First-principles data

* rhenium hexachloride (ReCl₆) in R-3, rhombohedral, at 4 GPa: rev-vdW-DF2 theoretical energy gap 0.0 eV
* Mg2STe in R3m: DFT-PBE theoretical energy gap 1.4 eV
* Ti₃Pt₂CuAl₆ in Imm2, orthorhombic, +3% biaxial strain in the (010) plane: DFT (LDA) volume per atom 15 Å³/atom
* ordered CsNiCl₁.₅I₁.₅ in Cm, monoclinic: DFT-PBE net magnetization 0.4 Bohr magnetons per atom
* ordered Mg₀.₅Zn₀.₅O in C2, monoclinic: DFT-PBEsol d_min(Zn–any atom) 1.978 angstrom
* ZrSe2 in Pca21: GFN1-xTB (tight binding) volume per atom 23 Å³/atom
* In2O3 in Pnma: RPBE theoretical energy gap 0.4 eV [measured: In2O3 (Ia-3): band gap 2.62 eV (single crystal, indirect forbidden, optical absorption)]
* Pb₅CdTe₆ in C2/m, monoclinic, +4.5% uniaxial strain along [010]: GFN1-xTB (tight binding) volume per atom 30 Å³/atom
* Sr2NF in R-3m: optB88-vdW bulk modulus K 63 GPa
* Zn2NCl in P3m1, +1% biaxial strain in the (0001) plane: DFT-r2SCAN theoretical energy gap 0.3 eV [measured: unstrained Zn2NCl (Pna21): band gap 3.21 eV]
* baddeleyite-type hafnium oxide, +4.5% biaxial strain in the (001) plane: PBE0@PBE theoretical energy gap 6.5 eV [measured: unstrained HfO2 (P21/c): band gap 5.9 eV]
* ordered Sn₀.₁₂₅Si₀.₈₇₅ in I-42m, tetragonal: GW (G0W0 from PBE) theoretical minimum direct band gap 1.089 eV